When ThCr2Si2-type KNi2Se2 (I4/mmm, no. 139) is calculated with PBE, the total magnetic moment per atom is 0.00 μB/atom.
We ran r2SCAN on Hg2SnF6 (C2/m) and found that its calculated direct gap Eg^dir is 3.51 eV.
We ran HSEsol on hexagonal CsAg3S2 (P63/mmc, no. 194) and found that its E_form is -0.48 eV per atom.
We ran r2SCAN+U on Lu2CrF8 (Cmmm) and found that its calculated VBM–CBM gap is 3.93 eV.
When rhombohedral Gd2CO (R-3m, no. 166) is calculated with r2SCAN, the calculated VBM–CBM gap is 0.00 eV.
In experiments on BaTiS3 (hexagonal room-temperature phase, P63cm), the band gap is 0.3 eV (300 K, scanning tunnelling spectroscopy). We ran HSE06 on hexagonal BaTiS3 (barium titanium sulfide) (P63mc, no. 186) and found that its calculated VBM–CBM gap is 0.63 eV.
When tetragonal Ba3SiO3 (I-42m, no. 121) is calculated with r2SCAN, the total magnetic moment per atom is 0.00 μB/atom.
When trigonal KCoO2 (P3221, no. 154) is calculated with r2SCAN+U, the site magnetic moment (max.) is 2.67 μB, the μ0M is 0.00 T and the lowest energy among non-FM spin configurations, referenced to FM is -255 meV per magnetic atom.
We ran r2SCAN on PuNi2Ge2 (I4/mmm) and found that its E_form is -0.58 eV per atom.
When tetragonal CeCoIn5 (P4/mmm, no. 123) is calculated with PBEsol, the log10(TK in K) is 1.8, the Ce 4f⁰ weight in the Kondo model is 3 % and the average mixing strength of the 4f states from the Fermi energy down to 3 eV below it is 71 meV.
When TlCuThTe3 (Cmcm) is calculated with HSE06, the calculated VBM–CBM gap is 1.59 eV.
We ran r2SCAN+rVV10 on monoclinic TiNbS4 (C2/m, no. 12) and found that its ρ is 3.85 g/cm³, its decomposition energy (negative if stable) is 24 meV/atom, its E_coh per atom is 5.35 eV per atom and its density of states at the Fermi level is 0.39 per eV per atom.
We ran r2SCAN+rVV10 on rhombohedral NbTe2 (niobium ditelluride) (R-3m, no. 166) and found that its E_form is -0.51 eV per atom.
When cubic Co8NbS8 (Fm-3m, no. 225) is calculated with PBEsol, the ρ is 5.64 g/cm³ and the density of states at the Fermi level is 1.06 per eV per atom.
When monoclinic N3S4Cl (P21/m, no. 11) is calculated with r2SCAN+D4, the ρ is 1.97 g/cm³.
When rhombohedral BaZrSe3 (barium zirconium selenide) (R-3, no. 148) is calculated with HSE06, the calculated VBM–CBM gap is 2.58 eV.
When hexagonal IrBeAl (P-62m, no. 189) is calculated with PBE, the E_form is -0.55 eV per atom.
We ran r2SCAN+rVV10 on rhombohedral AuTaN2 (R-3m, no. 166) and found that its ρ is 12.73 g/cm³, its decomposition energy (negative if stable) is 249 meV/atom and its E_coh per atom is 6.07 eV per atom.
When cubic perovskite lithium barium fluoride is calculated with r2SCAN, the barium p-band centre (occupied states only) is -8.58 eV and the energy of the F p band bottom relative to the Ba p band top is 5.24 eV.
When trigonal TmPd5In3 (P3m1, no. 156) is calculated with PBE, the E_form is -0.61 eV per atom.
When Co3Ge (P63/mmc) is calculated with r2SCAN (remark: the magnetic order is undecided), the site magnetic moment (max.) is 1.56 μB, the μ0M is 1.13 T, the abs((N_↑ − N_↓)/(N_↑ + N_↓)) at EF is 52 % and the lowest energy among non-FM spin configurations, referenced to FM is 1 meV per magnetic atom.
We ran r2SCAN+U on Sr4MnO5 (Pmn21) and found that its total magnetic moment per atom is 0.00 μB/atom.
When Na2Sr2W3O12 (R32) is calculated with HSE06, the total magnetic moment per atom is 0.00 μB/atom.
When the AuCu3-type YSn3 (221) surface (Pm-3m, no. 221) is calculated with r2SCAN, the work function is 3.85 eV.
We ran r2SCAN+D4 on orthorhombic C2H7As (Cmc21, no. 36) and found that its ρ is 1.58 g/cm³ and its decomposition energy (negative if stable) is 132 meV/atom.
In the lab, MoF3 (distorted ReO3 type, R-3c) shows an ordered moment of 3 μB (for Mo). When MoF3 (Cmmm) is calculated with HSE06, the site magnetic moment (max.) is 1.44 μB and the μ0M is 0.00 T.
When orthorhombic YRhGe2 (Immm, no. 71) is calculated with PBE, the E_form is -0.85 eV per atom.
We ran PBE linear response on L10 FeNi (P4/mmm) (transition: Curie) and found that its linear-response Curie–Weiss temperature ΘCW is 1391 K and its linear-response magnon bandwidth W is 365 meV.
When orthorhombic Bi3NF6 (Pbcm, no. 57) is calculated with r2SCAN+rVV10, the ρ is 8.71 g/cm³, the decomposition energy (negative if stable) is 104 meV/atom and the E_coh per atom is 3.81 eV per atom.
We ran r2SCAN+U on HoCrO4 (I41/amd) (remark: 4f moments left out; the magnetic order is undecided) and found that its site magnetic moment (max.) is 0.80 μB, its μ0M is 0.15 T and its lowest energy among non-FM spin configurations, referenced to FM is 5 meV per magnetic atom.
In the lab, NaPN2 (I-42d) shows a volume of 10.78 Å³/atom (diffraction). We ran AFQMC on the volume (with the RPA's size correction and r2SCAN's curve) on chalcopyrite NaPN2 (I-42d, no. 122) and found that its volume from auxiliary-field quantum Monte Carlo is 10.73 A^3/atom and its auxiliary-field QMC bulk modulus B is 145 GPa.
When Mn2As2O7 (P-31m) is calculated with r2SCAN+U, the total magnetic moment per atom is 0.00 μB/atom.